Formula  Space group  System  Functional  Remark  Result  expt.
Hf2SSe3  P21/m  -  r²SCAN+D3(BJ)  -  average layer spacing d_avg 6.156 Å  -
TeO3  C2/m  sheet, 2 layers  GW (G0W0 from PBEsol)  -  calculated band-gap energy 5.57 eV  bulk TeO3 (VF3-type rhombohedral (phase I, beta-TeO3), R-3c): band gap 3.25 eV (powder)
SrAsH(110) slab  P21/m  6.3 Å thick layer  HSE06  -  calculated band-gap energy 1.97 eV  -
CsRbHCl  R3m  -  PBEsol+D3(BJ)  -  bulk modulus B0 14 GPa  -
Sr2AlBiO6  I4/m  neutral missing O atom (v(O)) (6-fold site), 30-atom supercell, elemental reference states  HSE06  doubtful: it includes the strain energy of another functional's geometry  formation energy E_f 2.51 eV  -
MgCdHg2Se4  I-42m  -  PBEsol  -  polycrystalline shear modulus in the Voigt-Reuss-Hill approximation 14.49 GPa; Young's modulus (Voigt–Reuss–Hill average) 39.66 GPa; single-crystal elastic constant C11 61.59 GPa; single-crystal elastic constant C12 45.45 GPa; single-crystal elastic constant C13 44.50 GPa  -
TlTaF6(11-20) slab  R-3m  7.8 Å thick layer  HSE06  -  ionization potential (IP) 9.52 eV  -
Ga4Al2P3Sb3  P3m1  Pb substituting for Ga (site 2 of 4), 1 in 12  r²SCAN+SOC  doubtful  ΔE_sub 1.93 eV  -